DFT results

crystal; space group; system; theory; remark; calculated energy band gap [eV]; experiment
zinc-blende AlP; -; +1.6% biaxial strain in (001), no Poisson relaxation; GW (G₀W₀@PBE); -; 2.29; unstrained AlP (F-43m): band gap = 2.45 eV (300 K, indirect absorption edge)
Re1 S2 Se6 W3; P3m1; -; GFN1-xTB (tight binding); doubtful: it relaxed to a cell whose proportions differ from the given one's by over 8%; 0.00; -